DFT results

With LDA, we obtain for Nb2Te (P-3m1) a volume of 19.3 Å³/atom.
With PET-OMAD-S (machine-learned potential), we obtain for Al3PAsSb (P3m1) a volume of 23.9 Å³/atom.
Calculations on alpha-trimagnesium dibismuthide with PBEsol yield a volume of 27.5 Å³/atom.
Calculations on Ti3AlN (Pm-3m) (under biaxial strain of +0.75% in the (001) plane) with MACE-MPA-0 (machine-learned potential) yield a volume of 14.2 Å³/atom.
With SevenNet-l3i5+D3(BJ) (machine-learned potential), we obtain for 2H-WSe2 (P63/mmc) (+2% uniaxial strain along [1-100]) a volume of 20.1 Å³/atom. When unstrained WSe2 (P63/mmc) is measured, the volume is 20.26 Å³/atom (diffraction).
With EAM (force field), we obtain for NiCoAl (F-43m) (under biaxial strain of -1.5% in the (001) plane) a volume of 13.2 Å³/atom.
With PBE, we obtain for Ta2Ti2Si3Ge (Pm) a volume of 15.8 Å³/atom.
Calculations on In5S5Cl (P21/m) (+1.5% biaxial strain in the (001) plane) with PET-MAD-S 1.6 (machine-learned potential) yield a volume of 24.6 Å³/atom. In experiments on unstrained In5S5Cl (P21/m), the volume is 23.65 Å³/atom (diffraction).